Simulation summary

Experiment gives S2 Zr1 (P-3m1) a work function of 5.2 eV (single crystal, (001) face, photoemission). We ran r²SCAN+rVV10 on a (001)-oriented S2 Zr1 surface (P21/m, no. 11) and found that its vacuum work function is 4.77 eV.